Computed values

crystal	symmetry	method	average volume per atom [A^3/atom]	lab value
Ni3S4	Fd-3m	r²SCAN	14.9	volume 15.10 Å³/atom (diffraction)
ScMg2Si2	No. 11	r²SCAN	19.8	-